At the PET-OMat-S+D3(BJ) (machine-learned potential) level, chalcopyrite ZnSiAs2 in I-42d shows a mean atomic volume of 21.4 Å^3/atom.
According to LAK, a sheet of In1 Se1 in R3m, #160 (thickness 1 layer) has an E_vac − E_CBM of 3.95 eV. Experiment gives In1 Se1 (layered, R3m) an electron affinity of 4.45 eV (few layers).
At the DFT (LDA) level, Mo1 Re1 S4 in C2/m, #12 shows a mean density of states in a window of roughly ±0.4 eV centred on EF of 0.409 states/eV per atom.
At the DFT-PBEsol level, a (110) film of As1 In1 (~9 Å thick) shows a lattice parameter a of 4.297 Å, a b-axis lattice constant of 6.077 Å, a mean nearest-neighbour distance of 2.619 Å and a vertical distance between the top and bottom atoms of 7.045 Å.
At the DFT-r2SCAN level, the (001) surface of O6 Si2 Sn1 Zn1 in C2/c, #15 (d_slab = 5.1 Å) shows an E_vac − E_CBM of 2.57 eV.
According to PET-OMAD-S (machine-learned potential), a Cl-on-S substitution (ClS) (site 2 of 3) in 6H-ZnS (1 out of 18) has a substitutional energy of 0.86 eV.
According to DFT-PBEsol, As substituting for Se in Sn2SeO3 in R-3m (1 in 4) has a substitutional energy of 2.16 eV.
According to AM05, the (100) surface of anduoite (RuAs2) (d_slab = 13.7 Å) has a WF of 4.77 eV.